DFT results

compound & symmetry & system & experiment & functional & computed minimum vertical band gap [eV] \\
\hline
Cs2SN2 & R-3m & - & - & MS2 & 1.518 \\
rhombohedral AlN (aluminum nitride) & No. 160 & - & AlN (F-43m): smallest direct gap 5.93 eV (film, spectroscopic ellipsometry) & DFT-LDA & 4.494 \\
Ga3AlP3Sb & Amm2 & - & - & HSE06 hybrid DFT & 0.859 \\
orthorhombic BeZnSe$_{2}$ & No. 33 & pressurized to 3 GPa & - & WC & 2.583 \\